PBEsol predicts that magnesium on the indium site in a sheet of InGaSeTe (1-in-9 replacement) (remark: doubtful) has a work function of 5.00 eV.

BEEF-vdW predicts that the (11-20) surface of AuSnAs (space group P3m1) (9.8 Å film) has a work function of 4.82 eV.

r2SCAN predicts that a Ti2Ta5(100) slab (space group I4/mmm, #139) (d_slab = 4.9 Å) has a work function of 3.59 eV.

LDA predicts that a two-dimensional structure of beta-MoTe2 (2-layer stack) has a work function of 4.78 eV. Experiment gives MoTe2 (1T' (monoclinic), P21/m) a work function of 4.5 eV (film, UPS).

BLYP gives a SrPtAuSn2(100) slab (space group P4/nmm, #129) (d_slab = 7.0 Å) (remark: doubtful: the cell's symmetry or starting geometry may have kept it from a lower structure) a work function of 3.20 eV.

r2SCAN+rVV10 gives Sb substituting for Te in a sheet of HfZrS2Te2 (25% Sb) (remark: doubtful) a work function of 5.60 eV.

r2SCAN+SOC gives the (110) surface of PtGe2 (space group Pnnm) (8.5 Å film) a work function of 4.37 eV.

r2SCAN predicts that the (100) surface of RuCu5 (space group C2/m) (7.7 Å film) has a work function of 4.72 eV.

r2SCAN+D3(BJ) gives a two-dimensional structure of 2H-TaS2 (2-layer stack) a work function of 6.07 eV. As measured, TaS2 (P63/mmc) has a work function of 5.6 eV.

PBEsol predicts that a (110) film of GaAlGe (about 11 Å thick (on the ordered crystal's own axes), with Mg for the outermost Al) has a work function of 3.72 eV.

r2SCAN gives a (11-20)-oriented slab of TiAuAl (approximately 9 Å thick, with Cd on the outermost Al sites) a work function of 4.70 eV.

PBEsol predicts that a (100)-oriented slab of KAgF5 (thickness ≈ 13 Å, indices referred to the ordered cell, Cl substituted for the outermost F) has a work function of 8.04 eV.

r2SCAN+rVV10 predicts that the (0001) surface of Co2GaGe2 (space group P-3m1) (18.9 Å film) has a work function of 4.83 eV.

HISS predicts that a (010)-oriented slab of PtNi2 (approximately 11 Å thick, with Co on the outermost Ni sites) has a work function of 4.92 eV.

HSE03+SOC gives a (001)-oriented slab of ZrTaSi (thickness ≈ 7 Å, indices referred to the ordered cell, Hf substituted for the outermost Zr) a work function of 3.30 eV.

HSE06 gives a Ba3SrPt3(11-20) slab (space group R-3, #148) (d_slab = 9.3 Å) a work function of 2.37 eV.

r2SCAN gives a TiMo3Ga2C2(11-20) slab (space group P3m1, #156) (d_slab = 4.5 Å) a work function of 3.87 eV.

PBEsol predicts that a Ti5NiGa4(101) slab (space group P4/mmm, #123) (d_slab = 11.0 Å) has a work function of 3.96 eV.

r2SCAN+rVV10 predicts that a ScNiCu(100) slab (space group Cmcm, #63) (d_slab = 3.9 Å) has a work function of 4.01 eV.

PBEsol gives a ScNb2B4(010) slab (space group Immm, #71) (d_slab = 5.0 Å) a work function of 4.30 eV.

HSE06 predicts that a (11-20) film of SrPtAs (about 11 Å thick (on the ordered crystal's own axes), with Na for the outermost Sr) has a work function of 4.34 eV.

PBEsol predicts that a (100) film of TiNiSi2 (about 11 Å thick (on the ordered crystal's own axes)) has a work function of 4.52 eV.

HSE06 predicts that the (110) surface of ScHf3Pt2 (space group Pmc21) (7.9 Å film) has a work function of 3.27 eV.

r2SCAN gives a Ni2AgCuIn2(11-20) slab (space group P3m1, #156) (d_slab = 8.7 Å) a work function of 4.44 eV.